Calculated properties

Task: estimate the PBEsol result for phoenicochroite (Pb2CrO5) (uniaxial strain ∥ [100]: -0.8%).
Answer: V/N 16.0 Å^3/atom
As measured, unstrained Pb2CrO5 (C2/m) has a volume of 16.09 Å³/atom (diffraction).

Task: estimate the GFN1-xTB (tight binding) result for h-BN (P63/mmc, no. 194) (uniaxial strain ∥ [11-20]: +1%).
Answer: V/N 9.3 Å^3/atom
Measurements on unstrained BN (P63/mmc) find a volume of 9.04 Å³/atom (diffraction).

Q: What does PBE give for thortveitite-type Mn2P2O7 (C2/m, no. 12)?
A: The V/N is 11.9 Å^3/atom.
Measurements on it find a volume of 11.45 Å³/atom (diffraction).

Task: estimate the PBE+D3(BJ) result for SnGeSe4 (P2/m, no. 10).
Answer: V/N 23.7 Å^3/atom

Task: estimate the LDA result for Al2SeS (P-6m2) (at 4 GPa).
Answer: V/N 20.4 Å^3/atom

Task: estimate the PBE+D3(BJ) result for SnTi2ZrS8 (C2/m, no. 12).
Answer: V/N 20.2 Å^3/atom

Task: estimate the LAK result for cubic TiPbO3.
Answer: V/N 12.5 Å^3/atom
As measured, TiPbO3 (P4mm) has a volume of 12.67 Å³/atom (158 K, diffraction).

Q: What does Tersoff (force field) give for SiC3 (P-4m2, no. 115)?
A: The V/N is 8.8 Å^3/atom.

Q: What does revTPSS give for δ-SnAu (P = 2 GPa)?
A: The V/N is 22.0 Å^3/atom.
In the lab, SnAu (P63/mmc) at ambient pressure shows a volume of 22.35 Å³/atom (diffraction).

Q: What does PBEsol give for PdSiC (F-43m, no. 216)?
A: The V/N is 13.1 Å^3/atom.

Task: estimate the r2SCAN+D3(BJ) result for K2NaCl3 (P-3m1) (-1.2% biaxial strain in the (0001) plane).
Answer: V/N 26.7 Å^3/atom

Q: What does PBEsol give for Ga2MnO4 (Fd-3m, no. 227) (uniaxial strain ∥ [110]: -1.5%)?
A: The V/N is 10.7 Å^3/atom.

Task: estimate the Stillinger-Weber (force field) result for Hg5Se4Te (I-4m2, no. 119) (uniaxial strain ∥ [001]: -1%).
Answer: V/N 29.1 Å^3/atom

Q: What does PBE give for TlMgLi2 (Fm-3m, no. 225)?
A: The V/N is 19.4 Å^3/atom.
Experimentally, TlMgLi2 (Fm-3m) has a volume of 19.68 Å³/atom (diffraction).

Task: estimate the CHGNet 0.3.0 (machine-learned potential) result for rutile SnO2.
Answer: V/N 12.6 Å^3/atom
Measurements on it find a volume of 11.92 Å³/atom (diffraction).

Task: estimate the PBE result for NbTaO4 (Cmmm, no. 65) (P = 4 GPa).
Answer: V/N 11.8 Å^3/atom